With PBEsol+U, we obtain for Zn4SeTe3 (space group R3m) an atomic volume of 26.8 Å3/atom. Calculations on GeIBr (space group No. 164) ((4+4) SL) with rev-vdW-DF2 yield an atomic volume of 32.6 Å3/atom. With SevenNet-l3i5 (machine-learned potential), we obtain for LaLuK₂F₈ (space group No. 123) ((2+2) SL) an atomic volume of 16.3 Å3/atom. Calculations on SrLaAu₄Sn₄ (space group No. 129) ((2+2) SL) with DFT-PBEsol yield an atomic volume of 24.2 Å3/atom. Calculations on AgLaPdPtAl₂ (space group No. 10) ((1+1) SL) with DFT (r2SCAN) yield an atomic volume of 19.4 Å3/atom. Calculations on L10 VPt with DFT-PBEsol yield an atomic volume of 13.8 Å3/atom. In experiments on it, the volume is 14.08 Å³/atom (diffraction). With PBEsol+D3, we obtain for elemental silver (Ag) (space group No. 229) an atomic volume of 16.3 Å3/atom. Measurements on Ag (Fm-3m) find a volume of 17.06 Å³/atom (diffraction). With DFT (r2SCAN), we obtain for PtPdSi (space group No. 129) an atomic volume of 15.1 Å3/atom. With MACE-MPA-0 (machine-learned potential), we obtain for Fe₆Sc₂N (space group No. 123) an atomic volume of 12.1 Å3/atom. Calculations on Cs₂Cd₂SbBi (space group No. 99) with DFT (r2SCAN) yield an atomic volume of 38.2 Å3/atom. Calculations on NbFeCo4 (space group F-43m) with DFT-PBEsol yield an atomic volume of 11.6 Å3/atom. With DFT-PBEsol, we obtain for TaMoIrRh (space group No. 47) an atomic volume of 14.9 Å3/atom. Calculations on BaSrNi2Zn2Si2Ge2 (space group C222) (1 + 1 superlattice) with r2SCAN+rVV10 yield an atomic volume of 18.8 Å3/atom. Calculations on Ni₃Cu (space group No. 12) with DFT-PBEsol yield an atomic volume of 10.6 Å3/atom. With hybrid DFT (HSE06), we obtain for Sc₆SiGeS₄ (space group No. 59) ((2+2) SL) an atomic volume of 18.6 Å3/atom. With DFT (LDA), we obtain for Hf₂Ti₂Fe₃Ir (space group No. 99) ((2+2) SL) (remark: doubtful) an atomic volume of 13.8 Å3/atom. With SevenNet-l3i5 (machine-learned potential), we obtain for GeZrO₃ (space group No. 160) an atomic volume of 15.1 Å3/atom. With DFT-PBEsol, we obtain for Ti2Co4IrPt (space group P4/mmm) (1 + 1 superlattice) an atomic volume of 12.1 Å3/atom. With hybrid DFT (HSE06), we obtain for CdTe (space group P63/mmc) an atomic volume of 28.4 Å3/atom. As measured, CdTe (F-43m) has a volume of 34.01 Å³/atom (diffraction). Calculations on GeSeS (space group No. 59) ((4+4) SL) with rev-vdW-DF2 yield an atomic volume of 23.9 Å3/atom. Calculations on Pt₂Al₃ (space group No. 164) with hybrid DFT (HSE06) yield an atomic volume of 15.9 Å3/atom. Calculations on HfTiWAl₂Ga (space group No. 10) ((2+2) SL) with DFT (r2SCAN) yield an atomic volume of 16.6 Å3/atom. With DFT-PBEsol, we obtain for Ni₃Li (space group No. 221) an atomic volume of 10.4 Å3/atom. With DFT (r2SCAN), we obtain for silver aluminum diselenide (AgAlSe₂) (space group No. 31) an atomic volume of 24.8 Å3/atom. Experiment gives AgAlSe2 (I-42d) a volume of 23.83 Å³/atom (diffraction). Calculations on Co₄NiPt (space group No. 11) ((4+4) SL) with SevenNet-0 (machine-learned potential) yield an atomic volume of 11.7 Å3/atom. With DFT (r2SCAN), we obtain for Sc₆AsPS₄ (space group No. 59) ((2+2) SL) an atomic volume of 18.5 Å3/atom. Calculations on CoPdPt₆Si₂Ge₂ (space group No. 1) ((2+2) SL) with PET-OMat-S (machine-learned potential) yield an atomic volume of 15.1 Å3/atom. Calculations on AgCuCoSn (space group No. 47) with DFT-PBEsol yield an atomic volume of 14.5 Å3/atom. With HISS, we obtain for Pb₂SeS (space group No. 129) ((2+2) SL) an atomic volume of 27.8 Å3/atom. Calculations on Tb₂CuInC (space group No. 123) with SevenNet-0 (machine-learned potential) yield an atomic volume of 20.4 Å3/atom. With DFT (r2SCAN), we obtain for AgAuIn2 (space group P21/c) (2 + 2 superlattice) an atomic volume of 21.1 Å3/atom. With OFR2, we obtain for BaSr₂Mg (space group No. 99) an atomic volume of 47.3 Å3/atom.